Computed values

| Crystal | Symmetry | Case | lab value | Functional | Remark | Result |
|---|---|---|---|---|---|---|
| disodium disilicate (Na2Si2O5) | P2_1/c, #14 | - | volume 13.09 Å³/atom (diffraction) | r2SCAN | - | atomic volume 13 A^3/atom |
| SrCu7W8O32 | C2, #5 | - | - | r2SCAN+U | the magnetic order is undecided | net magnetic moment μ 0.0 Bohr magnetons per atom |
| LiCuSiS3 | C222_1, #20 | - | - | HSE06 | - | net magnetic moment μ 0.0 Bohr magnetons per atom |
| sodium dichromate(VI) (Na2Cr2O7) | P-3, #147 | - | - | r2SCAN+rVV10 | - | net magnetic moment μ 0.0 Bohr magnetons per atom |
| KPbBiTeO6 | R-3, #148 | - | - | r2SCANh | - | formation energy per atom -1.3 eV per atom |
| nine-layer rhombohedral barium ruthenium trioxide | - | - | - | r2SCAN, for its lowest face | - | surface energy γ 0.84 J m⁻²; Φ 2.75 eV |
| GaAlSe3 | Cc | - | - | r2SCAN+rVV10 | - | shear modulus μ 24 GPa; modulus of elasticity 60 GPa |
| Na3Li3Sb2(11-20) slab | P3m1, #156 | - | - | r2SCAN+rVV10 | - | surface formation energy 0.6 J m⁻² |
| Ni5Ga2C | Cmmm | - | - | r2SCAN | - | atomic volume 11 A^3/atom |
| Ag2BiBr2F3 | P-1 | (012) surface | - | r2SCAN | - | surface formation energy 0.2 J m⁻² |
| trirutile magnesium ditantalate(100) slab | - | - | - | r2SCAN | - | surface formation energy 1.3 J m⁻² |
| Ba2Pb4(OH)2S5 | C2 | - | - | HSE06 | - | calculated energy gap 1.4 eV |
| NiPt2Ag2 | I4/mmm, #139 | - | - | r2SCAN | - | net magnetic moment μ 0.0 Bohr magnetons per atom |
| BiSc3S6(20-1) slab | P2_1/m, #11 | - | - | r2SCAN | - | E_vac − E_VBM 5.4 eV |
| KMg2RhSb3O11(OH) | P-1, #2 | - | - | r2SCAN | - | crystallographic density D_x 5.00 g/cm³; cohesion energy 4.47 eV per atom |
| NaLa2SbO6(010) slab | P2_1/c, #14 | - | - | r2SCAN+U | - | surface formation energy 1.1 J m⁻² |
| Al31Bi2Sb15As16 | P1, #1 | - | - | HSEsol | - | atomic volume 26 A^3/atom |
| KLiSi10O21 | P2/c | - | - | HSE06 | - | calculated direct gap E_g^dir 6.65 eV |
| Cs2As6Te | P-1, #2 | - | - | r2SCAN+rVV10 | - | shear modulus μ 5 GPa; modulus of elasticity 13 GPa |
| Zn6Ti13O32 | R3, #146 | - | - | r2SCAN | - | stabilization energy due to electron self-trapping 0.66 eV; self-trapped electron level depth 1.56 eV; Ti-centered electron polaron level depth 1.56 eV |
| barium zinc oxide (BaZnO2) | P3_121, #152 | - | - | HSE06 | - | calculated direct gap E_g^dir 3.95 eV; bandgap calculated with spin–orbit coupling (SOC) 3.93 eV |
| ZrRhAs | P6_3mc, #186 | - | - | r2SCAN | - | calculated direct gap E_g^dir 0.54 eV |
| Tm2Te2Se | R-3m, #166 | - | - | r2SCAN | 4f moments left out | net magnetic moment μ 0.0 Bohr magnetons per atom |
| U3Ni3Sb4 | I-43d, #220 | - | - | PBEsol | - | bulk modulus B_0 125 GPa |
| RbTl2BiSe3 | P2_13, #198 | - | - | r2SCAN+rVV10 | - | atomic volume 32 A^3/atom |
| Hg5Ga2Se8(102) slab | P-4, #81 | - | - | r2SCAN | - | surface formation energy 0.3 J m⁻² |
| LiScNbAl(111) slab | F-43m, #216 | - | - | r2SCAN | - | surface formation energy 1.5 J m⁻² |
| Co32Si15B | Cm | - | - | r2SCAN | - | largest local moment 1.54 μ_B; magnetization 0.60 T; abs(P(E_F)) 34 %; FM stabilisation energy against the most favourable competing order 14 meV per magnetic atom |
| HoErTaB6 | P6mm, #183 | - | - | r2SCAN+rVV10 | - | bulk modulus B_0 220 GPa |
| Zr6Ni16Si7 G-phase | - | - | - | r2SCAN | - | transport spin polarisation P_t (negative for minority spin) 0.00 %; ω_p,min over all directions 1.93 eV; largest plasma energy ħω_p along any direction 1.93 eV; ρλ product 26.7 10⁻¹⁶ Ω m²; resistivity–mean free path product along the most favorable axis 26.7 10⁻¹⁶ Ω m²; resistivity–mean free path product along the least favorable axis 26.7 10⁻¹⁶ Ω m² |
| Lu4GaTe3 | Cmmm, #65 | - | - | PBEsol | - | net magnetic moment μ 0.0 Bohr magnetons per atom |
| Cu2BeSiTe4 | I-4, #82 | Ta-for-Si substitution (Ta_Si) | - | the study of a defect in HSE06 (with r2SCAN's lattice and size correction) | - | E_C − E_D for Ta (HSE06) 0.98 eV; E_A − E_VBM of the defect (HSE06) 1.10 eV; distance of the deepest charge transition level from the closer band edge, calculated with HSE06 0.48 eV |